{"compound": "NdNiGa₂", "space_group": "Cmmm", "method": "r2SCAN", "mean atomic volume [A^3/atom]": 18.9, "experiment": "volume = 19.02 Å³/atom (diffraction)"}
{"compound": "Ca₂PCl", "space_group": "I4₁/amd", "method": "r²SCAN+rVV10", "mean atomic volume [A^3/atom]": 24.6}
{"compound": "LaScGe", "space_group": "I4/mmm", "method": "r2SCAN", "mean atomic volume [A^3/atom]": 26.1}
{"compound": "Sr2O(O2)", "space_group": "P4/mmm", "method": "r²SCAN+rVV10", "mean atomic volume [A^3/atom]": 15.7}
{"compound": "KTh2N3", "space_group": "P-3m1", "method": "r²SCAN+rVV10", "mean atomic volume [A^3/atom]": 18.9}
{"compound": "BiScGeTe₄", "space_group": "Cm", "method": "r²SCAN+rVV10", "mean atomic volume [A^3/atom]": 32.1}
{"compound": "LaNiP", "space_group": "I4₁md", "method": "r2SCAN", "mean atomic volume [A^3/atom]": 19.1}
{"compound": "CaPtBe", "space_group": "P2₁/c", "method": "r²SCAN+rVV10", "mean atomic volume [A^3/atom]": 18.0}
{"compound": "Mg₃TeO₆", "space_group": "R3̄", "method": "r2SCAN", "mean atomic volume [A^3/atom]": 11.0}
{"compound": "As₂O₃", "space_group": "P6/mmm", "method": "vdW-DF3-opt2", "mean atomic volume [A^3/atom]": 23.2, "experiment": "As2O3 (P21/c): volume = 15.74 Å³/atom (diffraction)"}
{"compound": "BaLa₂Cu₆", "space_group": "P6/mmm", "method": "r2SCAN", "mean atomic volume [A^3/atom]": 21.9}
{"compound": "Na₂DyCl₅", "space_group": "P2₁/c", "method": "r²SCAN+rVV10", "mean atomic volume [A^3/atom]": 26.5}
{"compound": "Ti₅Sn₃", "space_group": "P6₃/mcm", "method": "r2SCAN", "mean atomic volume [A^3/atom]": 19.0, "experiment": "volume = 19.13 Å³/atom (diffraction)"}
{"compound": "Tl2BrF", "space_group": "I4/mcm", "method": "r²SCAN+rVV10", "mean atomic volume [A^3/atom]": 26.7}
{"compound": "cubic perovskite SrSiO₃", "method": "r²SCAN+rVV10", "mean atomic volume [A^3/atom]": 9.7, "experiment": "SrSiO3 (C2/c): volume = 14.87 Å³/atom (293 K, diffraction)"}
{"compound": "ThCr2Si2-type SmIr₂Si₂", "method": "r2SCAN", "mean atomic volume [A^3/atom]": 16.8}
{"compound": "CsRhPb4", "space_group": "P4/nbm", "method": "PBE", "mean atomic volume [A^3/atom]": 35.6}
{"compound": "MgGa2Se4", "space_group": "I-4", "method": "r²SCAN+rVV10", "mean atomic volume [A^3/atom]": 25.1}
{"compound": "ZrRu3C", "space_group": "Pm-3m", "method": "r2SCAN", "mean atomic volume [A^3/atom]": 13.5}
{"compound": "Co₂NiGa₃", "space_group": "Cmmm", "method": "r2SCAN", "mean atomic volume [A^3/atom]": 11.8}
{"compound": "Ni₂Ga₂Ge", "space_group": "P3̄m1", "method": "r2SCAN", "mean atomic volume [A^3/atom]": 13.7}
{"compound": "TiRhAs", "space_group": "Pnma", "method": "r²SCAN+rVV10", "mean atomic volume [A^3/atom]": 14.8, "experiment": "volume = 14.88 Å³/atom (diffraction)"}
{"compound": "Sc₃GaO₆", "space_group": "R3̄", "method": "PBE0", "mean atomic volume [A^3/atom]": 11.3}
{"compound": "HfBeBi", "space_group": "P4/nmm", "method": "r²SCAN+rVV10", "mean atomic volume [A^3/atom]": 21.2}
{"compound": "Na₄SiO₄", "space_group": "I4₁/a", "method": "r2SCAN", "mean atomic volume [A^3/atom]": 16.6, "experiment": "Na4SiO4 (P-1): volume = 12.71 Å³/atom (diffraction)"}
{"compound": "BaPt₂Si₂", "space_group": "I4/mmm", "method": "r2SCAN", "mean atomic volume [A^3/atom]": 21.7}
{"compound": "YInF₆", "space_group": "R3̄", "method": "r²SCAN+rVV10", "mean atomic volume [A^3/atom]": 15.3}
{"compound": "GdIBrCl", "space_group": "Cmc2₁", "method": "r²SCAN+rVV10", "mean atomic volume [A^3/atom]": 30.2}
{"compound": "Ba₂Y₂Rh₇", "space_group": "P3̄m1", "method": "PBE", "mean atomic volume [A^3/atom]": 22.1}
{"compound": "LuIr4B4", "space_group": "I41/acd", "method": "r2SCAN", "mean atomic volume [A^3/atom]": 11.8}
{"compound": "fcc Pt", "system": "ISPIN = 1", "method": "r²SCAN+rVV10", "mean atomic volume [A^3/atom]": 15.1, "experiment": "Pt (Fm-3m): volume = 15.08 Å³/atom (diffraction)"}
{"compound": "Lu₂AsTe", "space_group": "R3̄m", "method": "PBE", "mean atomic volume [A^3/atom]": 25.4}